SrPbO3 (Imma) | SevenNet-0 (machine-learned potential) | formation energy -1.76 eV per atom; vs experimental value: SrPbO3 (Pnma): formation enthalpy = -949.4 kJ/mol (powder, 298.15 K, isoperibol solution calorimetry in 6M HCl)
MgSiO3 (Ibam) | SevenNet-0 (machine-learned potential) | formation energy -2.81 eV per atom; vs experimental value: MgSiO3 (I): formation enthalpy = -1548.9 kJ/mol (298.15 K, HF solution calorimetry)